Relaxed structures from a DFT study of B on Se's site in Sb2Se3 (Pnma)

They can include metastable forms and reference structures, such as a clean host or a free molecule. Learned potentials proposed many of the starting structures, and made any amorphous part.

A periodic cell (BSb24Se35, charge +3), relaxed in r2SCAN+rVV10 with forces of up to 0.19 eV/Å left:
60
Lattice="0 0 -11.609 0 -11.9659 0 -12.0115 0 0" pbc="T T T"
Sb -4.222 -8.919 -11.286
Sb -4.245 -4.918 -11.233
Sb -4.228 -0.951 -11.227
Se -10.6 -5.1 -11.003
Se -10.543 -1.021 -10.97
Se -6.55 -8.946 -10.157
Se -6.593 -0.982 -10.155
Se -6.6 -4.92 -10.144
Sb -11.774 -3.052 -9.824
Sb -0.024 -11.254 -9.472
Se -3.412 -10.94 -9.45
Sb -0.086 -6.838 -9.48
Se -3.431 -6.924 -9.448
Se -3.4 -2.956 -9.413
Se -9.751 -10.65 -8.309
Se -9.756 -7.365 -8.322
Se -9.532 -3.077 -8.251
Sb -5.582 -10.927 -7.87
Sb -5.558 -2.935 -7.857
Sb -5.596 -6.914 -7.847
Se -0.604 -9.003 -7.461
Se -0.678 -5.059 -7.518
Se -0.667 -1.033 -7.475
B -10.561 -9.025 -7.359
Se -4.433 -8.914 -6.484
Sb -10.246 -5.082 -6.485
Se -4.45 -4.94 -6.458
Se -4.443 -0.923 -6.454
Sb -10.249 -1.148 -6.44
Sb -1.798 -10.997 -5.522
Sb -1.826 -6.984 -5.527
Se -7.518 -10.957 -5.31
Se -7.545 -7 -5.296
Se -7.581 -2.991 -5.279
Sb -1.83 -2.995 -5.262
Sb -9.872 -9.015 -5.165
Se -11.254 -3.055 -4.673
Se -11.413 -11.075 -4.404
Se -11.421 -6.929 -4.436
Sb -6.357 -8.972 -3.878
Sb -6.438 -4.955 -3.864
Sb -6.426 -1.026 -3.874
Se -2.523 -9.002 -3.703
Se -2.431 -5.009 -3.61
Se -2.398 -0.998 -3.592
Se -8.579 -4.985 -2.269
Se -8.568 -0.933 -2.278
Sb -0.359 -8.969 -2.237
Se -8.483 -8.94 -2.178
Sb -0.203 -5 -1.888
Sb -0.171 -0.992 -1.888
Se -5.345 -6.922 -1.551
Se -5.386 -2.962 -1.62
Se -5.346 -10.949 -1.548
Se -1.513 -7.004 -0.799
Se -1.409 -10.922 -0.748
Se -1.54 -2.979 -0.725
Sb -7.74 -2.955 -0.504
Sb -7.697 -10.945 -0.432
Sb -7.697 -6.936 -0.437

A periodic cell (BSb24Se35, charge -2, atomic moments summing to 0.5 μB), relaxed in r2SCAN+rVV10:
60
Lattice="0 0 -11.609 0 -11.9659 0 -12.0115 0 0" pbc="T T T"
Sb -4.222 -8.953 -11.178
Sb -4.237 -4.974 -11.188
Sb -4.227 -0.984 -11.174
Se -10.406 -9.015 -10.973
Se -10.457 -5.029 -11.001
Se -10.397 -1.024 -10.969
Se -6.635 -8.977 -10.128
Se -6.633 -4.984 -10.132
Se -6.64 -1.001 -10.127
Sb -11.621 -7.028 -9.662
Sb -11.63 -3.01 -9.684
Sb -11.436 -11 -9.442
Se -3.457 -10.965 -9.352
Se -3.47 -6.969 -9.355
Se -3.465 -2.986 -9.358
Se -9.48 -6.979 -8.059
Se -9.481 -3.013 -8.075
B -9.958 -10.983 -7.798
Sb -5.66 -10.937 -7.834
Sb -5.662 -6.947 -7.806
Sb -5.649 -2.961 -7.8
Se -0.648 -4.974 -7.314
Se -0.636 -8.912 -7.197
Se -0.636 -1.042 -7.202
Se -4.49 -8.946 -6.455
Se -4.464 -4.957 -6.455
Sb -10.117 -9.208 -6.431
Se -4.484 -0.957 -6.45
Sb -10.12 -0.805 -6.443
Sb -10.308 -4.991 -6.241
Sb -1.679 -10.946 -5.383
Sb -1.741 -6.976 -5.37
Sb -1.744 -2.946 -5.344
Se -7.541 -11.003 -5.194
Se -7.546 -7 -5.171
Se -7.534 -3.044 -5.169
Se -11.362 -10.961 -4.251
Se -11.446 -6.914 -4.214
Se -11.439 -3.037 -4.207
Sb -6.365 -8.996 -3.843
Sb -6.333 -5.02 -3.831
Sb -6.363 -1.04 -3.831
Se -2.552 -8.949 -3.581
Se -2.543 -0.986 -3.556
Se -2.636 -4.965 -3.508
Se -8.535 -8.987 -2.263
Se -8.52 -4.997 -2.261
Se -8.538 -1.004 -2.268
Sb -0.396 -4.965 -2.144
Sb -0.405 -8.965 -1.988
Sb -0.385 -0.952 -1.982
Se -5.351 -10.967 -1.5
Se -5.352 -6.989 -1.489
Se -5.358 -2.986 -1.499
Se -1.586 -10.936 -0.655
Se -1.547 -6.983 -0.6
Se -1.525 -2.917 -0.59
Sb -7.74 -10.987 -0.459
Sb -7.753 -7.008 -0.442
Sb -7.752 -3 -0.444

A periodic cell (BSb24Se35, atomic moments summing to 0.5 μB), relaxed in r2SCAN+rVV10:
60
Lattice="0 0 -11.609 0 -11.9659 0 -12.0115 0 0" pbc="T T T"
Sb -4.244 -8.938 -11.184
Sb -4.262 -4.964 -11.178
Sb -4.245 -0.96 -11.163
Se -10.51 -5.096 -11.052
Se -10.459 -1.1 -11.096
Sb -11.537 -10.757 -10.194
Se -6.623 -8.964 -10.102
Se -6.636 -4.942 -10.105
Se -6.628 -1.008 -10.116
Sb -11.743 -7.197 -9.945
Sb -11.691 -3.056 -9.791
Se -3.455 -10.948 -9.378
Se -3.475 -6.959 -9.373
Se -3.432 -2.975 -9.367
Se -9.647 -10.668 -8.183
Se -9.698 -7.353 -8.208
Se -9.511 -3.013 -8.177
Sb -5.657 -10.936 -7.857
Sb -5.668 -6.929 -7.83
Sb -5.606 -2.947 -7.81
Se -0.609 -9.005 -7.465
Se -0.66 -5.011 -7.429
Se -0.669 -0.978 -7.408
B -10.559 -9.028 -7.302
Se -4.512 -8.927 -6.454
Se -4.469 -4.955 -6.457
Sb -10.29 -0.951 -6.471
Sb -10.296 -5.037 -6.442
Se -4.47 -0.936 -6.449
Sb -1.75 -10.973 -5.651
Sb -1.75 -7.04 -5.686
Sb -1.697 -2.991 -5.511
Se -7.496 -10.995 -5.197
Se -7.526 -7 -5.203
Se -7.525 -3.011 -5.199
Sb -9.907 -8.99 -5.122
Se -11.304 -3.006 -4.456
Se -11.436 -11.002 -4.36
Se -11.44 -6.961 -4.399
Sb -6.351 -8.994 -3.805
Sb -6.36 -4.977 -3.828
Sb -6.329 -1.044 -3.813
Se -2.526 -8.971 -3.744
Se -2.462 -4.995 -3.732
Se -2.438 -0.994 -3.711
Se -8.541 -5.002 -2.262
Se -8.52 -0.977 -2.275
Se -8.513 -8.956 -2.124
Sb -0.487 -8.953 -2.115
Sb -0.388 -4.944 -2.09
Sb -0.332 -1.056 -2.065
Se -5.377 -10.965 -1.482
Se -5.375 -6.952 -1.46
Se -5.367 -2.985 -1.549
Se -1.649 -6.934 -0.79
Se -1.563 -10.963 -0.747
Se -1.564 -2.988 -0.711
Sb -7.769 -2.986 -0.501
Sb -7.754 -10.981 -0.395
Sb -7.747 -6.947 -0.376

A periodic cell (BSb24Se35, charge +2, atomic moments summing to 0.5 μB), relaxed in r2SCAN+rVV10 with forces of up to 0.17 eV/Å left:
60
Lattice="0 0 -11.609 0 -11.9659 0 -12.0115 0 0" pbc="T T T"
Sb -4.273 -8.942 -11.246
Sb -4.274 -4.947 -11.172
Sb -4.269 -0.964 -11.186
Se -10.517 -5.067 -11.101
Se -10.561 -1.064 -10.96
Se -6.614 -8.964 -10.134
Se -6.643 -4.949 -10.112
Se -6.639 -1.011 -10.133
Sb -11.797 -7.053 -9.894
Sb -11.773 -3.118 -9.797
Sb -11.919 -11.225 -9.512
Se -3.448 -10.958 -9.419
Se -3.46 -6.957 -9.419
Se -3.43 -2.969 -9.377
Se -9.692 -10.562 -8.315
Se -9.681 -7.247 -8.256
Se -9.521 -3.109 -8.253
Sb -5.608 -10.951 -7.823
Sb -5.625 -6.936 -7.848
Sb -5.6 -2.953 -7.822
Se -0.59 -8.939 -7.467
Se -0.622 -0.964 -7.544
Se -0.667 -5.01 -7.438
B -10.537 -8.923 -7.334
Se -4.465 -8.936 -6.452
Sb -10.254 -5.081 -6.482
Se -4.466 -4.952 -6.458
Sb -10.239 -1.145 -6.452
Se -4.458 -0.949 -6.438
Sb -1.732 -6.968 -5.684
Sb -1.77 -10.899 -5.519
Sb -1.763 -3.012 -5.403
Se -7.509 -10.979 -5.254
Sb -9.859 -8.976 -5.153
Se -7.512 -7.005 -5.23
Se -7.562 -3 -5.242
Se -11.244 -2.922 -4.632
Se -11.391 -11.039 -4.414
Se -11.423 -6.929 -4.409
Sb -6.348 -8.991 -3.825
Sb -6.395 -4.957 -3.836
Sb -6.401 -1.041 -3.832
Se -2.524 -8.961 -3.733
Se -2.412 -4.943 -3.709
Se -2.426 -0.979 -3.662
Se -8.569 -5.001 -2.284
Se -8.579 -0.967 -2.272
Se -8.514 -8.963 -2.154
Sb -0.417 -8.944 -2.192
Sb -0.293 -4.921 -1.978
Sb -0.306 -0.963 -1.981
Se -5.398 -2.976 -1.578
Se -5.398 -10.975 -1.492
Se -5.377 -6.941 -1.509
Se -1.609 -6.907 -0.858
Se -1.493 -10.903 -0.749
Se -1.574 -2.958 -0.703
Sb -7.772 -2.989 -0.519
Sb -7.752 -10.986 -0.4
Sb -7.736 -6.955 -0.414

A periodic cell (BSb24Se35, charge +5), relaxed in r2SCAN+rVV10 with forces of up to 0.13 eV/Å left:
60
Lattice="0 0 -11.609 0 -11.9659 0 -12.0115 0 0" pbc="T T T"
Sb -4.251 -8.844 -11.311
Sb -4.25 -1.138 -11.334
Sb -4.286 -4.996 -11.044
Se -10.572 -4.996 -10.899
Se -10.491 -0.943 -10.863
Se -10.443 -9.123 -10.741
Sb -0.066 -11.004 -10.057
Se -6.719 -5.005 -10.071
Se -6.569 -9.23 -10.044
Se -6.566 -0.759 -10.038
Sb -11.762 -2.962 -9.574
B -5.704 -10.978 -9.486
Se -3.714 -10.975 -9.457
Sb -11.746 -7.049 -9.538
Se -3.536 -2.99 -9.356
Se -3.529 -7.004 -9.348
Se -9.529 -6.992 -8.024
Se -9.547 -2.946 -8.041
Sb -5.743 -7.002 -7.8
Sb -5.744 -2.963 -7.808
Se -0.664 -4.964 -7.285
Se -0.704 -9 -7.245
Se -0.724 -0.918 -7.246
Sb -5.895 -10.959 -7.041
Se -4.545 -4.975 -6.473
Se -4.454 -8.933 -6.357
Sb -10.219 -4.967 -6.386
Se -4.444 -0.998 -6.39
Sb -10.439 -8.806 -6.073
Sb -10.458 -1.128 -6.1
Sb -1.759 -6.925 -5.367
Sb -1.772 -2.964 -5.351
Sb -1.783 -10.931 -5.321
Se -7.572 -7.019 -5.181
Se -7.572 -3.049 -5.17
Se -7.613 -11.03 -5.052
Se -11.327 -6.989 -4.321
Se -11.331 -2.933 -4.33
Se -11.445 -10.94 -4.169
Sb -6.279 -5.031 -4.056
Sb -6.343 -8.92 -3.679
Sb -6.319 -1.133 -3.689
Se -2.394 -4.962 -3.554
Se -2.536 -8.896 -3.501
Se -2.545 -1.015 -3.507
Se -8.658 -8.965 -2.328
Se -8.585 -5.005 -2.288
Se -8.634 -1.054 -2.34
Sb -0.345 -8.896 -2.065
Sb -0.34 -1.016 -2.055
Sb -0.348 -4.954 -1.723
Se -5.438 -10.994 -1.596
Se -5.462 -7 -1.493
Se -5.448 -3.008 -1.481
Se -1.582 -10.919 -0.709
Sb -7.891 -11.01 -0.647
Sb -7.893 -6.932 -0.56
Se -1.56 -6.949 -0.539
Sb -7.881 -3.117 -0.539
Se -1.571 -2.93 -0.547

A periodic cell (BSb24Se35, charge +4, atomic moments summing to 0.6 μB), relaxed in r2SCAN+rVV10 with forces of up to 0.22 eV/Å left:
60
Lattice="0 0 -11.609 0 -11.9659 0 -12.0115 0 0" pbc="T T T"
Sb -4.231 -8.92 -11.297
Sb -4.276 -4.927 -11.252
Sb -4.261 -0.953 -11.263
Se -10.591 -5.09 -10.97
Se -10.557 -1.018 -10.95
Se -6.561 -8.941 -10.182
Se -6.655 -4.956 -10.201
Se -6.647 -0.96 -10.215
Sb -11.79 -3.046 -9.783
Se -3.412 -10.954 -9.489
Se -3.435 -6.915 -9.476
Se -3.476 -2.952 -9.451
Sb -11.966 -11.215 -9.435
Sb -0.007 -6.848 -9.445
Se -9.659 -10.67 -8.266
Se -9.68 -7.359 -8.301
Se -9.529 -3.058 -8.238
Sb -5.567 -10.906 -7.898
Sb -5.59 -6.919 -7.881
Sb -5.603 -2.936 -7.826
Se -0.663 -5.071 -7.516
Se -0.649 -0.997 -7.494
B -10.477 -9.024 -7.4
Se -0.506 -9.008 -7.382
Se -4.406 -8.907 -6.508
Se -4.474 -4.928 -6.466
Se -4.466 -0.924 -6.472
Sb -10.248 -5.016 -6.445
Sb -10.238 -1.143 -6.417
Sb -1.75 -11.002 -5.462
Sb -1.762 -6.994 -5.451
Se -7.535 -10.922 -5.352
Se -7.565 -7.042 -5.351
Se -7.604 -2.985 -5.285
Sb -1.854 -3.007 -5.255
Sb -9.794 -9.02 -5.136
Se -11.27 -3.05 -4.666
Se -11.363 -6.927 -4.366
Se -11.365 -11.076 -4.342
Sb -6.329 -8.967 -3.914
Sb -6.485 -4.967 -3.865
Sb -6.463 -1.026 -3.852
Se -2.493 -9.004 -3.663
Se -2.428 -5.009 -3.591
Se -2.4 -1.014 -3.582
Se -8.547 -8.956 -2.315
Se -8.628 -4.987 -2.288
Se -8.615 -0.934 -2.292
Sb -0.347 -8.981 -2.168
Sb -0.202 -4.991 -1.848
Sb -0.173 -1.012 -1.847
Se -5.436 -2.972 -1.679
Se -5.376 -10.943 -1.602
Se -5.382 -6.937 -1.61
Se -1.507 -6.996 -0.765
Se -1.437 -10.951 -0.732
Se -1.557 -2.982 -0.686
Sb -7.711 -10.966 -0.466
Sb -7.719 -6.93 -0.477
Sb -7.776 -2.96 -0.523

A periodic cell (BSb24Se35, charge -5), relaxed in r2SCAN+rVV10 with forces of up to 0.11 eV/Å left:
60
Lattice="0 0 -11.609 0 -11.9659 0 -12.0115 0 0" pbc="T T T"
Sb -4.299 -5.055 -11.177
Sb -4.153 -0.948 -11.079
Sb -4.148 -9.125 -11.049
Se -10.338 -8.938 -11.005
Se -10.45 -4.999 -10.975
Se -10.322 -1.02 -10.982
Se -6.668 -8.993 -10.299
Se -6.641 -1.071 -10.24
Se -6.663 -5.051 -10.144
Sb -11.643 -7 -9.666
Sb -11.653 -2.967 -9.735
Sb -11.16 -10.949 -9.36
Se -3.575 -11.025 -9.309
Se -3.506 -7.078 -9.328
Se -3.457 -3.015 -9.345
Se -9.484 -6.956 -8.084
Se -9.508 -2.957 -8.078
B -9.565 -10.959 -7.828
Sb -7.312 -10.632 -7.7
Sb -5.609 -2.965 -7.677
Sb -5.689 -7.127 -7.605
Se -0.659 -4.953 -7.362
Se -0.685 -8.881 -7.215
Se -0.646 -0.946 -7.236
Sb -9.973 -9.143 -6.488
Se -4.476 -5.028 -6.46
Sb -10.112 -0.765 -6.466
Se -4.414 -1.155 -6.296
Se -4.39 -8.861 -6.242
Sb -10.36 -4.924 -6.21
Sb -1.635 -10.866 -5.431
Sb -1.78 -7.013 -5.433
Sb -1.805 -2.832 -5.34
Se -7.512 -7.09 -5.196
Se -7.534 -3.074 -5.214
Se -7.542 -11.069 -5.055
Se -11.335 -10.929 -4.276
Se -11.415 -3 -4.252
Se -11.434 -6.868 -4.25
Sb -6.166 -1.198 -3.966
Sb -6.14 -8.965 -3.939
Sb -6.359 -5.051 -3.713
Se -2.433 -8.917 -3.542
Se -2.632 -4.907 -3.501
Se -2.447 -0.938 -3.52
Se -8.461 -9.023 -2.356
Se -8.582 -5.046 -2.33
Se -8.446 -1.082 -2.338
Sb -0.361 -4.94 -2.22
Sb -0.269 -8.91 -1.982
Sb -0.252 -0.908 -1.992
Se -5.264 -11.04 -1.575
Se -5.356 -6.983 -1.585
Se -5.356 -3.106 -1.552
Sb -7.674 -11.032 -0.611
Se -1.413 -10.898 -0.631
Se -1.48 -6.947 -0.623
Se -1.438 -2.861 -0.605
Sb -7.76 -7.096 -0.511
Sb -7.708 -2.961 -0.413

A periodic cell (BSb24Se35, charge -4, atomic moments summing to 0.5 μB), relaxed in r2SCAN+rVV10 with forces of up to 0.12 eV/Å left:
60
Lattice="0 0 -11.609 0 -11.9659 0 -12.0115 0 0" pbc="T T T"
Sb -4.275 -5.044 -11.171
Sb -4.155 -0.94 -11.07
Sb -4.181 -9.134 -11.025
Se -10.331 -8.934 -11.008
Se -10.414 -4.985 -10.956
Se -10.321 -1.014 -10.98
Se -6.648 -1.086 -10.251
Se -6.692 -8.996 -10.247
Se -6.657 -5.053 -10.19
Sb -11.616 -6.986 -9.678
Sb -11.643 -2.962 -9.717
Sb -11.156 -10.944 -9.373
Se -3.453 -3.022 -9.357
Se -3.589 -11.038 -9.291
Se -3.479 -7.054 -9.334
Se -9.483 -6.969 -8.053
Se -9.504 -2.941 -8.061
B -9.556 -10.927 -7.809
Sb -7.287 -10.866 -7.786
Sb -5.6 -2.955 -7.67
Sb -5.629 -7.05 -7.62
Se -0.643 -4.946 -7.345
Se -0.649 -8.92 -7.231
Se -0.642 -0.937 -7.247
Se -4.424 -4.995 -6.451
Sb -10.119 -9.132 -6.429
Sb -10.131 -0.76 -6.431
Se -4.413 -8.868 -6.298
Se -4.429 -1.119 -6.323
Sb -10.334 -4.92 -6.214
Sb -1.678 -10.899 -5.403
Sb -1.769 -6.998 -5.379
Sb -1.776 -2.84 -5.356
Se -7.515 -7.061 -5.201
Se -7.514 -3.081 -5.206
Se -7.579 -11.059 -5.086
Se -11.356 -10.926 -4.287
Se -11.405 -2.996 -4.254
Se -11.425 -6.867 -4.232
Sb -6.167 -8.954 -3.939
Sb -6.186 -1.171 -3.949
Sb -6.342 -5.057 -3.718
Se -2.457 -8.925 -3.534
Se -2.594 -4.918 -3.517
Se -2.455 -0.94 -3.524
Se -8.466 -9.031 -2.362
Se -8.463 -1.07 -2.353
Se -8.575 -5.044 -2.333
Sb -0.329 -4.932 -2.2
Sb -0.286 -8.91 -1.969
Sb -0.27 -0.904 -1.967
Se -5.275 -11.026 -1.569
Se -5.356 -7.016 -1.607
Se -5.357 -3.09 -1.6
Sb -7.685 -11.039 -0.614
Se -1.438 -10.893 -0.615
Se -1.472 -6.933 -0.621
Se -1.441 -2.866 -0.604
Sb -7.75 -7.098 -0.515
Sb -7.716 -2.995 -0.462

A periodic cell (BSb24Se35, charge -3), relaxed in r2SCAN+rVV10 with forces of up to 0.20 eV/Å left:
60
Lattice="0 0 -11.609 0 -11.9659 0 -12.0115 0 0" pbc="T T T"
Sb -4.388 -5.176 -11.306
Sb -4.284 -9.227 -11.101
Sb -4.254 -1.067 -11.079
Se -10.518 -4.9 -11.039
Se -10.535 -8.919 -10.895
Se -10.481 -0.879 -10.916
Se -6.71 -1.199 -10.167
Se -6.726 -9.146 -10.143
Se -6.705 -5.145 -10.098
Sb -11.726 -6.879 -9.697
Sb -11.564 -2.912 -9.521
Se -3.544 -11.133 -9.379
Sb -11.719 -10.953 -9.437
Se -3.509 -7.16 -9.378
Se -3.484 -3.142 -9.393
Se -9.532 -6.741 -8.113
Se -9.403 -2.86 -8.076
Se -9.431 -10.701 -7.986
Sb -5.648 -7.156 -7.807
Sb -5.634 -3.126 -7.832
Se -0.645 -8.806 -7.369
Se -0.613 -4.802 -7.296
Se -0.568 -0.87 -7.264
Sb -6.176 -11.133 -7.136
Se -4.504 -5.13 -6.462
Se -4.522 -9.147 -6.402
Se -4.489 -1.108 -6.439
Sb -10.264 -8.557 -6.274
Sb -10.202 -4.647 -6.288
Sb -9.463 -0.223 -5.76
Sb -1.558 -10.956 -5.598
Sb -1.644 -2.784 -5.462
Sb -1.812 -6.855 -5.278
B -7.402 -11.273 -5.163
Se -7.635 -7.226 -5.241
Se -7.541 -3.171 -5.209
Se -11.248 -10.716 -4.312
Se -11.408 -6.797 -4.319
Se -11.371 -2.868 -4.238
Sb -6.67 -9.407 -3.992
Sb -6.43 -1.028 -3.966
Sb -6.457 -5.187 -3.751
Se -2.487 -8.86 -3.583
Se -2.557 -4.848 -3.579
Se -2.434 -0.808 -3.637
Se -8.639 -5.167 -2.281
Se -8.575 -1.147 -2.289
Se -8.688 -9.187 -2.233
Sb -0.354 -4.753 -2.079
Sb -0.388 -8.77 -1.974
Sb -0.329 -0.818 -2.004
Se -5.435 -3.247 -1.553
Se -5.392 -11.132 -1.495
Se -5.442 -7.141 -1.52
Se -1.532 -2.786 -0.678
Se -1.519 -10.793 -0.627
Se -1.554 -6.801 -0.621
Sb -7.786 -3.17 -0.453
Sb -7.771 -11.204 -0.446
Sb -7.795 -7.264 -0.423

A periodic cell (BSb24Se35, charge -1), relaxed in r2SCAN+rVV10 with forces of up to 0.19 eV/Å left:
60
Lattice="0 0 -11.609 0 -11.9659 0 -12.0115 0 0" pbc="T T T"
Sb -4.32 -4.942 -11.363
Sb -4.262 -9.018 -11.165
Sb -4.264 -0.891 -11.181
Se -10.514 -5.046 -10.901
Se -10.537 -0.967 -10.858
Se -10.523 -9.119 -10.807
Se -6.643 -4.966 -10.16
Se -6.665 -0.986 -10.17
Se -6.65 -8.964 -10.133
Sb -0.214 -11.019 -10.036
Sb -11.743 -7.051 -9.587
Sb -11.748 -3.02 -9.608
Se -3.444 -2.983 -9.457
Se -3.366 -10.954 -9.43
Se -3.422 -6.944 -9.441
Se -9.537 -7.039 -8.02
Se -9.538 -2.987 -8.047
Sb -5.541 -6.941 -7.897
Sb -5.557 -2.959 -7.878
Sb -5.759 -10.936 -7.334
Se -0.655 -4.992 -7.258
Se -0.541 -9.028 -7.161
Se -0.547 -0.963 -7.179
Se -8.797 -10.981 -7.074
Se -4.453 -4.931 -6.465
Se -4.367 -8.844 -6.388
Se -4.326 -1.052 -6.433
Sb -10.225 -5.017 -6.348
Sb -10.226 -8.878 -5.97
Sb -10.233 -1.163 -6.011
B -7.333 -10.983 -5.578
Sb -1.704 -10.965 -5.365
Se -7.585 -6.98 -5.283
Sb -1.771 -6.977 -5.319
Se -7.587 -3.008 -5.278
Sb -1.77 -2.975 -5.307
Se -11.366 -10.985 -4.181
Sb -6.639 -9.207 -4.203
Se -11.411 -6.901 -4.196
Se -11.415 -3.071 -4.172
Sb -6.618 -0.775 -4.221
Sb -6.421 -5.003 -3.795
Se -2.458 -8.973 -3.508
Se -2.549 -4.987 -3.505
Se -2.477 -1.002 -3.501
Se -8.639 -9.026 -2.314
Se -8.588 -4.986 -2.272
Se -8.614 -0.93 -2.325
Sb -0.223 -8.869 -2.069
Sb -0.225 -1.091 -2.082
Sb -0.38 -4.976 -1.892
Se -5.392 -6.973 -1.586
Se -5.391 -2.974 -1.583
Se -5.356 -10.938 -1.518
Se -1.508 -10.939 -0.783
Se -1.535 -6.989 -0.589
Se -1.526 -2.95 -0.582
Sb -7.746 -10.98 -0.523
Sb -7.73 -7.059 -0.498
Sb -7.741 -2.935 -0.493

A periodic cell (BSb24Se35, charge +1), relaxed in r2SCAN+rVV10 with forces of up to 0.20 eV/Å left:
60
Lattice="0 0 -11.609 0 -11.9659 0 -12.0115 0 0" pbc="T T T"
Sb -4.356 -5.14 -11.216
Sb -4.253 -1.197 -11.153
Sb -4.232 -8.895 -11.082
Se -10.506 -8.87 -10.999
Se -10.525 -4.894 -11.004
Se -10.46 -0.896 -11.028
Se -6.67 -9.049 -10.164
Se -6.762 -4.974 -10.161
Se -6.693 -1.071 -10.167
Sb -11.629 -10.864 -9.649
Sb -11.743 -6.859 -9.644
Sb -11.661 -2.917 -9.599
Se -3.521 -3.051 -9.353
Se -3.515 -11.04 -9.347
Se -3.597 -7.042 -9.312
Sb -5.764 -10.928 -8.055
Se -9.571 -6.864 -8.092
Se -9.5 -2.856 -8.064
Se -9.474 -10.856 -8.042
Sb -5.755 -3.074 -7.882
Sb -5.91 -7.042 -7.598
Se -0.683 -8.832 -7.346
Se -0.642 -4.837 -7.348
Se -0.616 -0.866 -7.281
Se -4.567 -0.967 -6.565
Se -4.681 -9.071 -6.455
Se -4.533 -5.057 -6.505
Sb -10.323 -8.829 -6.28
Sb -10.264 -4.891 -6.267
Sb -10.263 -0.896 -6.214
Sb -1.76 -10.766 -5.402
Sb -1.786 -6.801 -5.377
Sb -1.769 -2.801 -5.377
Se -7.612 -7.141 -5.259
Se -7.541 -3.077 -5.122
Se -11.4 -6.83 -4.363
Se -11.411 -10.818 -4.319
Se -11.395 -2.871 -4.339
Sb -5.433 -1.753 -4.15
Sb -6.45 -5.206 -3.969
Sb -6.42 -9.618 -3.678
Se -2.562 -8.815 -3.594
Se -2.558 -4.834 -3.583
Se -2.471 -0.799 -3.569
B -6.644 -0.032 -3.175
Se -8.373 -0.798 -2.466
Se -8.602 -9.051 -2.271
Se -8.587 -5.093 -2.312
Sb -0.395 -8.815 -2.014
Sb -0.402 -4.817 -2.011
Sb -0.303 -0.816 -1.931
Se -5.551 -11.191 -1.601
Se -5.375 -7.038 -1.454
Se -5.365 -3.115 -1.481
Se -1.588 -6.813 -0.658
Se -1.557 -10.799 -0.639
Se -1.56 -2.796 -0.644
Sb -7.814 -7.033 -0.532
Sb -7.771 -3.048 -0.539
Sb -7.974 -11.033 -0.356

A periodic cell (BSb24Se35, charge +3), relaxed in r2SCAN+rVV10 with forces of up to 0.28 eV/Å left:
60
Lattice="0 0 -11.609 0 -11.9659 0 -12.0115 0 0" pbc="T T T"
Sb -4.147 -8.815 -11.154
Sb -4.201 -4.987 -11.181
Sb -4.183 -1.128 -11.181
Se -10.414 -9.01 -11.06
Se -10.41 -1.049 -11.062
Se -10.496 -5.025 -10.989
Se -6.768 -4.992 -10.266
Se -6.621 -8.978 -10.207
Se -6.634 -0.97 -10.195
Sb -11.541 -10.999 -9.679
Sb -11.669 -3.01 -9.668
Sb -11.655 -7.03 -9.641
Se -3.459 -10.965 -9.389
Se -3.583 -6.925 -9.335
Se -3.591 -3.034 -9.346
Sb -5.69 -10.928 -8.076
Se -9.498 -7.011 -8.061
Se -9.515 -2.981 -8.078
Se -9.391 -10.99 -8.039
Sb -5.829 -2.979 -7.551
Sb -5.858 -6.936 -7.518
Se -0.605 -4.989 -7.334
Se -0.59 -9.058 -7.229
Se -0.596 -0.921 -7.2
Se -4.55 -8.986 -6.483
Se -4.452 -4.948 -6.462
Se -4.542 -0.874 -6.472
Sb -10.194 -8.967 -6.253
Sb -10.179 -1.058 -6.253
Sb -10.251 -5.011 -6.227
Sb -2.132 -10.984 -5.58
Sb -1.714 -6.984 -5.417
Sb -1.721 -2.983 -5.404
Se -7.405 -7.037 -5.166
Se -7.421 -2.933 -5.176
Se -11.36 -6.984 -4.344
Se -11.365 -3.013 -4.333
Se -11.06 -10.981 -4.136
Sb -6.048 -9.353 -3.864
Sb -6.281 -4.966 -3.878
Sb -6.06 -0.601 -3.922
Se -2.462 -9.062 -3.657
Se -2.517 -4.997 -3.597
Se -2.442 -0.901 -3.645
B -9.347 -10.966 -3.165
Se -8.553 -9.237 -2.685
Se -8.556 -0.711 -2.63
Se -8.508 -4.994 -2.318
Sb -0.367 -4.979 -2.066
Sb -0.323 -8.971 -1.927
Sb -0.286 -0.969 -1.922
Se -5.206 -10.983 -1.593
Se -5.315 -7 -1.545
Se -5.322 -2.981 -1.519
Se -1.542 -2.962 -0.676
Se -1.502 -10.95 -0.587
Se -1.555 -6.975 -0.649
Sb -7.54 -10.975 -0.399
Sb -7.65 -6.864 -0.444
Sb -7.656 -3.138 -0.443
